Computed values

Ti₃ReAu₂ in P4/mmm was studied in OFR2, where its density of states within about 0.2 eV of the Fermi level equals 0.735 states/eV per atom, its spin polarisation near the Fermi level equals 15.05 % and its largest spin moment on one atom equals 0.729 μB.
In4PAsSb2 in Pmm2 was studied in r2SCAN, where its formation energy equals -0.3 eV/atom.
Within rVV10, 2H-TaSe₂ (+2.25% shear strain between [1-100] and [0001]) is found to have a density of states within about 0.2 eV of the Fermi level of 0.866 states/eV per atom, an energy relative to the unstrained cell of 0.256 meV/atom and a shear stress of 0.158 GPa.
ordered Ga₀.₆₂₅Al₀.₃₇₅Sb in P3m1 was studied in PBEsol (remark: without LO-TO splitting), where its highest zone-center phonon equals 324 cm-1.
CdHg3O4 in Pm (+2% biaxial strain in the (010) plane, other dimensions held) was studied in optB86b-vdW, where its energy relative to the unstrained cell equals 5.822 meV/atom and its mean in-plane stress, positive in tension equals 3.074 GPa.
Within PBEsol, Mg₂CdZnO₄ in P3m1 is found to have a volume of 13 Å³/atom.
Within PBEsol, MnZnP2O7 in C2 is found to have a magnetic moment of 0.5 μB/atom.
delta-AuSn in P6₃/mmc (+1% uniaxial strain along [11-20]) was studied in HSE12s (remark: doubtful: differences from other cells or methods may come from unequal k-meshes, smearings or other settings), where its volume equals 23 Å³/atom. As measured, unstrained AuSn (P63/mmc) has a volume of 22.35 Å³/atom (diffraction).
Within HSE06, Cd₂Zn₄SOTe₄ in C2 is found to have a computed band gap of 1.0 eV.
NbW in Fd3̄m was studied in PBEsol, where its volume equals 16 Å³/atom.
Ga4AlP5 in I-4m2 was studied in AM05, where its volume equals 20 Å³/atom.
TiV₂WN₄ in P3m1 was studied in r2SCAN+SOC, where its formation energy equals -1.2 eV/atom.
Within r2SCAN, Ba₂IrNiO₆ in Fm3̄m is found to have an elastic Debye temperature of 436.4 K.
ScZn3InO6 in R3m (at 2 GPa) was studied in PBEsol, where its lowest optical phonon at the zone centre (negative if imaginary) equals 53.82 cm⁻¹, its mean electronic relative permittivity equals 4.701 and its long-wavelength refractive index (mean over directions) equals 2.168.
Within PBEsol, LiMgLaPd₂ in I4̄m2 (remark: without LO-TO splitting) is found to have a highest zone-center phonon of 389 cm-1.
Within rVV10, Hf₂SnSe₄Te₂ in P3m1 is found to have a formation energy of -0.8 eV/atom.